Computed values

We ran r²SCAN on LaZnSi in P-6m2 (+1% biaxial strain in the (0001) plane) and found that its unit-cell edge length a is 4.252 Å, its c is 4.394 Å, its crystal density is 5.610 g/cm³, its mean nearest-neighbour distance is 2.735 Å, its shortest La–X distance (X in the first shell) is 3.294 Å and its maximum first-shell La–neighbour separation r_max is 3.294 Å.
We ran r2SCAN+D3(BJ) on BiInSb2S6 in Cm (at 2 GPa) and found that its unit-cell edge length a is 18.01 Å, its b-axis lattice constant is 3.852 Å, its c is 6.759 Å, its crystal density is 5.421 g/cm³, its mean nearest-neighbour distance is 2.607 Å and its shortest S–X distance (X in the first shell) is 2.492 Å.
We ran r2SCAN+D3(BJ) on Cu2SnCl6 in R3 and found that its unit-cell edge length a is 6.354 Å, its c is 17.66 Å, its crystal density is 3.700 g/cm³ and its mean nearest-neighbour distance is 2.249 Å.
As measured, MgTe (wurtzite, P63mc) at ambient pressure has a density of 3.85 g/cm³. We ran r²SCAN on NaCl-type magnesium telluride (0.5 GPa) and found that its unit-cell edge length a is 5.925 Å, its crystal density is 4.851 g/cm³, its mean nearest-neighbour distance is 2.963 Å, its shortest Mg–X distance (X in the first shell) is 2.963 Å, its maximum first-shell Mg–neighbour separation r_max is 2.963 Å and its volume change is -0.952 %.
We ran r2SCAN+D3(BJ) on Pt2Se3Te in P3m1 (ε_[1-100] = +1%, uniaxial) and found that its unit-cell edge length a is 3.846 Å, its c is 10.22 Å, its crystal density is 9.633 g/cm³, its mean nearest-neighbour distance is 2.559 Å, its shortest Se–X distance (X in the first shell) is 2.534 Å and its maximum first-shell Se–neighbour separation r_max is 2.569 Å.
When WZnAl2 in Fmmm is calculated with r²SCAN, the unit-cell edge length a is 5.322 Å, the b-axis lattice constant is 5.323 Å, the c is 8.237 Å, the crystal density is 8.629 g/cm³, the mean nearest-neighbour distance is 2.661 Å and the average distance from Zn to its 12 nearest neighbors is 2.747 Å.
When KClF2 in R-3m is calculated with PBEsol, the unit-cell edge length a is 4.322 Å, the c is 17.03 Å, the crystal density is 2.035 g/cm³, the mean nearest-neighbour distance is 2.071 Å and the average distance from Cl to its 2 nearest neighbors is 1.869 Å.
When Ca3BSbO3 in P6_3/mmc is calculated with r²SCAN, the unit-cell edge length a is 5.132 Å, the c is 12.78 Å, the crystal density is 3.427 g/cm³ and the mean nearest-neighbour distance is 1.997 Å.
We ran HSE06 on BaMgO2 in P4/nmm (12 GPa) and found that its unit-cell edge length a is 3.817 Å, its c is 7.475 Å, its crystal density is 5.905 g/cm³, its mean nearest-neighbour distance is 2.112 Å, its shortest Mg–X distance (X in the first shell) is 1.967 Å and its maximum first-shell Mg–neighbour separation r_max is 2.001 Å.
We ran r²SCAN on Li2ScO6I in R-3 (at 8 GPa) and found that its unit-cell edge length a is 5.014 Å, its c is 13.78 Å, its crystal density is 4.678 g/cm³, its mean nearest-neighbour distance is 1.888 Å and its ⟨d_NN⟩ (Sc site, 6-fold coordination) is 2.070 Å.
Experimentally, CuSbF6 (R-3) has a = 5.304, c = 14.53 Å (single crystal, single-crystal XRD). We ran PBEsol on cuprous hexafluoroantimonate in R-3 and found that its unit-cell edge length a is 5.660 Å, its c is 13.95 Å, its crystal density is 3.853 g/cm³ and its mean nearest-neighbour distance is 1.983 Å.
When TiRhCuGa in F-43m is calculated with r²SCAN, the unit-cell edge length a is 6.043 Å, the crystal density is 8.549 g/cm³, the mean nearest-neighbour distance is 2.617 Å, the shortest Ga–X distance (X in the first shell) is 2.617 Å and the maximum first-shell Ga–neighbour separation r_max is 2.617 Å.